DFT results

Within DFT-LDA, the (100) Ni₂B surface [I4/mcm, tetragonal] (4.9 Å thin film) is found to have a workfunction of 4.50 eV.
Ga_{Al}⁰ in ordered Ga₀.₇₅Al₀.₂₅N [P3m1, trigonal] (cell size N_atoms = 32) was studied in GGA-PBE, where its calculated max. energy gap near E_F equals 2.094 eV and its calculated energy gap between occupied and unoccupied states equals 2.094 eV. Measurements on Ga0.75Al0.25N (alloy, P63mc) find a band gap of 3.95 eV (film, 106 nm, 300 K, spectroscopic ellipsometry).
Within vdW-DF, the (100) surface of LaTe2 [Pma2] (11.3 Å film) is found to have a workfunction of 4.82 eV.
Within GGA-PBEsol, TiNiSi₂ [Pmmn, orthorhombic] is found to have a lowest zone-center optical phonon frequency (negative if imaginary) of 137.0 cm⁻¹.
Within DFT-LDA, the (112̄0) In₂GaP₃ surface [P3m1, trigonal] (8.1 Å thin film) is found to have an EA of 4.25 eV.
Pb substituting for In in InAl2P2As [P3m1] (1 in 4) was studied in HSE (remark: doubtful), where its calculated max. energy gap near E_F equals 0.731 eV, its total spin moment m_s of the cell equals 0.500 μ_B and its largest single-site spin moment (m_max) equals 0.078 μ_B.
Within r²SCAN, the (11-20) surface of SrAl2Si2 [P-3m1] (12.5 Å film) is found to have an ionisation energy of 3.64 eV.
zircon-type ThGeO₄ was studied in DFT-LDA, where its average volume per atom equals 14.0 Å³/atom. As measured, it has a volume of 14.24 Å³/atom (diffraction).
Within r2SCAN+rVV10, a nanosheet of ZrSnS₄ [P2/m, monoclinic] (thickness of 2 layers) is found to have an ionisation energy of 6.93 eV.
the (010) WIrO₄ surface [Cmmm, orthorhombic] (13.4 Å thin film) was studied in GGA-PBE, where its workfunction equals 4.84 eV.
Ge₂Sb₂Se₂Te₃ [Cm, monoclinic] was studied in mBJ (remark: doubtful: so small a gap may close between the k-points), where its calculated band gap E_g equals 0.05 eV.
The (001) surface of TiO2-II [Pbcn] (4.9 Å film) was studied in SCAN (remark: doubtful: it includes the strain energy of another functional's geometry), where its specific surface energy equals 1.19 J/m^2. Experimentally, TiO2 (rutile, P42/mnm) has a mean surface energy of 2.2 J/m² (surface enthalpy).